Computed values

compound, symmetry, case, observed, method, remark, top optical phonon [cm-1]
ScInN2, P4/mmm, on the lattice of ScGaN2, -, SevenNet-0 (machine-learned potential), without LO-TO splitting, 528
rhombohedral IMgNZn, R3m, -, -, PET-OMat-S (machine-learned potential), without LO-TO splitting, 322
rock-salt HfN, Fm-3m, -, -, r²SCAN, without LO-TO splitting, 500
monoclinic GeSi₇, Cm, at 1.5 GPa, -, Tersoff (force field), without LO-TO splitting, 541
tetragonal As₂Ni₃Pt₃, P-4m2, -, -, PET-OMat-S (machine-learned potential), without LO-TO splitting, 221
CdGeO₄Sn₂, -, "two-dimensional (2D) nanosheet, on the lattice of Sn2GeZnO4", -, PBEsol, without LO-TO splitting, 543
tetragonal Ca₃F₈Pb, P4/mmm, -, -, PBE, without LO-TO splitting, 407
thortveitite-type indium germanate, -, +1% uniaxial strain along [001], -, r2SCAN+rVV10, without LO-TO splitting, 1021
tetragonal BiK₂NbO₆, P4/mmm, -, -, SevenNet-0 (machine-learned potential), without LO-TO splitting, 616
β-InSe, P63/mmc, -, highest zone-centre phonon = 227 cm⁻¹ (micro-Raman at room temperature), PBEsol+D3(BJ), without LO-TO splitting, 238
trigonal H₆KMgY, P3m1, -, -, MACE-MPA-0 (machine-learned potential), without LO-TO splitting, 1313
tetragonal BrI₂Tl₃, P4/mmm, -, -, PBEsol, without LO-TO splitting, 98
trigonal AlN₂Sc, P3m1, "+3.6% uniaxial strain along [11-20], other dimensions held", -, PBE, without LO-TO splitting, 630
trigonal AgClInP, P3m1, -, -, PET-OMAD-S+D3(BJ) (machine-learned potential), without LO-TO splitting, 347
CsBrF6, R-3, -1.5% uniaxial strain along [0001], "unstrained CsBrF6 (R-3): highest zone-centre phonon = 562 cm⁻¹ (powder, Raman)", PBEsol, without LO-TO splitting, 552
orthorhombic iron diboride, Pnma, "+2% biaxial strain in the (010) plane, other dimensions held", -, r²SCAN, without LO-TO splitting, 929
trigonal selenium, P3₂21, "-2.25% uniaxial strain along [11-20], other dimensions held", "unstrained Se (trigonal, P3121): highest zone-centre phonon = 237 cm⁻¹ (A1 mode, Raman scattering)", r2SCAN+rVV10, without LO-TO splitting, 227
orthorhombic AlGaPSb, Pmm2, -, -, LDA, without LO-TO splitting, 405
corundum-type In2O3, R-3c, -1% biaxial strain in the (0001) plane, "In2O3 (R-3c): highest zone-centre phonon = 590 cm⁻¹ (the highest Raman-active mode, of Eg symmetry, at room temperature, by Raman scattering, on a powder)", PET-OMAD-S (machine-learned potential), without LO-TO splitting, 596
cubic TaZn₃, Pm-3m, -, -, PBEsol, without LO-TO splitting, 222
trigonal HgSeTe₅Zn₅, P3m1, -, -, PBEsol, without LO-TO splitting, 217
Ti, P6/mmm, -, -, PBE, without LO-TO splitting, 219
rhombohedral zinc germanium nitride, R3m, -, "ZnGeN2 (Pna21): highest zone-centre phonon = 785.9 cm⁻¹ (single crystal, polarized micro-Raman)", PBE, without LO-TO splitting, 741
LiCl, P63mc, -, "LiCl (Fm-3m): highest zone-centre phonon = 201 cm⁻¹ (film, far-infrared transmission)", r²SCAN, without LO-TO splitting, 378
rhombohedral LaRbS₂, R-3m, -, -, WC, without LO-TO splitting, 242
tetragonal AgO₂Sc, I4₁/amd, -, -, PBEsol, without LO-TO splitting, 457
trigonal AgPtSn₂, P-3m1, -, -, PBE, without LO-TO splitting, 161
monoclinic Cd₅S₄Se, Cm, -, -, PET-OMAD-S (machine-learned potential), without LO-TO splitting, 289
hexagonal AlInN₂, P-6m2, on the lattice of GaAlN2, -, PET-OMat-S (machine-learned potential), without LO-TO splitting, 889
Ga₂SeTe, -, "two-dimensional (2D) nanosheet, +3% uniaxial strain along a shortest lattice vector", -, PBE, without LO-TO splitting, 279
rock-salt lead telluride, Fm-3m, -, "highest zone-centre phonon = 18 cm⁻¹ (rock salt, 5 K, optical spectroscopy)", LDA, without LO-TO splitting, 49
rhombohedral Sb, R-3m, at 8 GPa, "Sb (R-3m): highest zone-centre phonon = 150 cm⁻¹ (at room temperature, by Raman spectroscopy, on crystalline antimony of 99.999% purity)", PBE, without LO-TO splitting, 105